Simulation summary

Formula & Symmetry & Case & Theory & Remark & Result & lab value \\
\hline
ordered Na0.5K0.5Br & Fm-3m, no. 225 & - & DD-RSH-CAM & - & computed smallest direct gap 6.723 eV & - \\
GaCo2Nb & I4/mmm, no. 139 & - & r2SCAN+rVV10 & - & magnetic moment 0.5 μB/atom & GaCo2Nb (Fm-3m): saturation moment per atom = 0.3475 μB \\
MgCN2 & R-3m, no. 166 & - & revTPSS & - & volume 11 Å³/atom & - \\
ordered In0.25Al0.75N & Amm2, no. 38 & +3% biaxial strain in the (001) plane & PBEsol & - & volume 12 Å³/atom & - \\
AlAsO4 & I41md, no. 109 & - & r²SCAN & - & lowest optical phonon at the zone centre (negative if imaginary) 179.0 cm⁻¹; mean lattice thermal conductivity at 300 K 27.93 W/(m K); lattice thermal conductivity across the c axis at 300 K 26.34 W/(m K); lattice thermal conductivity along the c axis at 300 K 31.11 W/(m K); mean lattice thermal conductivity at 300 K with a single isotope of each element 27.96 W/(m K) & - \\
Al3In4P6As & R3m, no. 160 & - & PBEsol & - & hole mass (harmonic mean over directions) 0.241 m_e & - \\
Ru4V3Ti & P4/mmm, no. 123 & - & MACE-MPA-0 (machine-learned potential) & - & lowest optical phonon at the zone centre (negative if imaginary) 77.44 cm⁻¹ & - \\
K3ZnF6 & P-1 & - & vdW-DF-C09 & - & formation energy -2.6 eV/atom & - \\
ordered Si0.5Ge0.5 & P63mc, no. 186 & - & GFN1-xTB (tight binding) & - & lowest optical phonon at the zone centre (negative if imaginary) 53.31 cm⁻¹ & - \\
PdNiCo & Imm2, no. 44 & - & MACE-MPA-0 (machine-learned potential) & - & bulk modulus 181 GPa & - \\
SrInS2Cl & C2/m & - & WC & doubtful: it includes the strain energy of another functional's geometry & formation energy -1.4 eV/atom & - \\
MgRbH2F & P4/mmm, no. 123 & - & r²SCAN & - & lattice constant a 4.077 Å; lattice constant c 4.098 Å; density 3.188 g/cm³; mean distance to the nearest neighbour 2.210 Å; mean distance from F to its 2 nearest neighbours 2.049 Å & - \\
Lu2YAlO6 & R-3 & - & PBEsol & - & formation energy -3.4 eV/atom & - \\
TiGe & Cmcm, no. 63 & - & LDA & - & volume 15 Å³/atom & - \\
Al2Cu2Pd2TiZr & P-4m2, no. 115 & - & PET-MAD-S 1.6 (machine-learned potential) & - & lowest optical phonon at the zone centre (negative if imaginary) 30.10 cm⁻¹ & - \\
Sn3As4 & I-43d, no. 220 & - & r²SCAN & - & lowest optical phonon at the zone centre (negative if imaginary) 38.20 cm⁻¹ & - \\